| crystal | symmetry | case | method | remark | result | lab value |
|---|---|---|---|---|---|---|
| tetragonal Au2CuIn | I-4m2, tetragonal | - | PET-OMAD-S (machine-learned potential) | - | elastic Debye temperature 158.1 K | - |
| orthorhombic Mg2MnPN4 | Fmm2, orthorhombic | - | vdW-DF-C09 | doubtful: it includes the strain energy of another functional's geometry | formation energy -0.93 eV/atom | - |
| rhombohedral Eu3SnZnTe5 | R3m, rhombohedral | at 0.5 GPa | DFT-PBEsol | - | magnetic moment 2.10 μB/atom | - |
| cubic elemental iron | Fm-3m, cubic | - | rVV10 | - | magnetic moment 0.98 μB/atom | Fe (bcc ferrite (α)): saturation moment per atom 2.22 μB |
| rhombohedral InTlCl6 | R-3, rhombohedral | - | DD-r2SCANH | - | theoretical smallest direct gap 3.089 eV | - |
| rhombohedral Al7PAs2Sb4 | R3m, rhombohedral | at 2 GPa | DFT-HSE06 | - | electron effective mass 0.19 m_e | - |
| trigonal IrPt4Ag3 | P3m1, trigonal | - | MS-B86bl | doubtful | magnetic moment 0.03 μB/atom | - |
| cubic Pd7Ge | Fm-3m, cubic | -1.2% biaxial strain in the (001) plane | DFT-PBEsol | - | theoretical band gap 0.00 eV | - |
| monoclinic C2HgN2Se2 | P21/c, monoclinic | - | HSE06+D3(BJ) | - | formation energy 0.41 eV/atom | - |
| orthorhombic Sc5PAs4 | Immm, orthorhombic | - | PET-MAD-S 1.6 (machine-learned potential) | - | formation energy -1.62 eV/atom | - |
| monoclinic C3Br3N3 | C2/c, monoclinic | - | r2SCAN50+SOC | - | theoretical band gap 7.43 eV | - |
| Sr2Pd4As3Pb | P-4m2 | -2.25% biaxial strain in the (110) plane | MS-B86bl | - | volume 20.8 Å³/atom | - |
| triclinic VMo3B4 | P-1, triclinic | - | r2SCAN+SOC | - | density of states within about 0.4 eV of the Fermi level 0.479 states/eV per atom | - |
| monoclinic MnAu6Ag2 | C2/m, monoclinic | +1.2% biaxial strain in the (100) plane | DFT-r2SCAN | - | magnetic moment 0.50 μB/atom | - |
| rhombohedral Mg3Al2O6 | R3m, rhombohedral | - | DFT-HSE06 | - | theoretical smallest direct gap 5.471 eV | - |
| 9R-barium ruthenium trioxide | - | +1% biaxial strain in the (0001) plane | MS1 | - | density of states within about 0.4 eV of the Fermi level 0.593 states/eV per atom | - |
| tetragonal LaV2Si2C | P4/mmm, tetragonal | - | vdW-DF3-opt1 | - | formation energy -0.65 eV/atom | - |
| MoCoGe | Pnma | - | MACE-MPA-0 (machine-learned potential) | - | bulk modulus 214 GPa | - |
| trigonal lithium hexafluoromolybdate(IV) | P312, trigonal | -1.5% biaxial strain in the (0001) plane, other dimensions held | HLE17 | - | magnetic moment 0.22 μB/atom | - |
| NbTaV2C4 | C2/m | - | SCAN | doubtful: it includes the strain energy of another functional's geometry | formation energy -0.56 eV/atom | - |
| tetragonal AgIn2BiSe2 | I-4m2, tetragonal | - | DFT-r2SCAN | - | elastic constant C44 17.76 GPa; Poisson's ratio (Hill average) 0.357; longitudinal speed of sound in a polycrystal 3.184 km/s; transverse speed of sound in a polycrystal 1.502 km/s; elastic Debye temperature 159.4 K | - |
| orthorhombic InGa3AsSb3 | Pmm2, orthorhombic | - | r2SCANh | - | theoretical smallest direct gap 0.574 eV | - |
| orthorhombic beryllium silicon nitride | - | - | DFT-r2SCAN | - | volume 8.4 Å³/atom | volume 8.36 Å³/atom (diffraction) |
| trigonal Cd6S4SeTe | P3m1, trigonal | - | DFT-r2SCAN | - | theoretical smallest direct gap 0.304 eV | - |
| tetragonal Pb2CdSTe2 | I4/mmm, tetragonal | - | r2SCANh | - | theoretical smallest direct gap 1.581 eV | - |
| WIr8 | I4/mmm | - | PET-OMat-S (machine-learned potential) | without LO-TO splitting | highest zone-center phonon 194 cm-1 | - |
| orthorhombic CoPtGe8 | C222, orthorhombic | - | PET-OMat-S (machine-learned potential) | without LO-TO splitting | highest zone-center phonon 251 cm-1 | - |
| monoclinic Cs2Rh2NiS4 | Cm, monoclinic | - | PET-OMat-S (machine-learned potential) | - | formation energy -0.71 eV/atom | - |
| tetragonal Cu3NS4 | I-42m, tetragonal | - | DFT-r2SCAN | - | density 4.429 g/cm³; mean distance to the nearest neighbour 2.049 Å; lattice constant a 5.066 Å; lattice constant c 9.726 Å; mean distance from the N site to its 4 nearest neighbours 1.924 Å | - |
| tetragonal Nb8Au | I4/mmm, tetragonal | +2% biaxial strain in the (001) plane | DFT-PBEsol | - | density of states within about 0.2 eV of the Fermi level 0.870 states/eV per atom; energy relative to the unstrained cell 11.57 meV/atom; mean in-plane stress, positive in tension 5.194 GPa | - |
| cubic ZnCdAl4O8 | F-43m, cubic | at 8 GPa | DFT-HSE06 | - | theoretical band gap 5.29 eV | - |
| tetragonal ScCr2Ge2 | I4/mmm, tetragonal | -1.5% biaxial strain in the (001) plane | HSEsol | - | magnetic moment 0.00 μB/atom | - |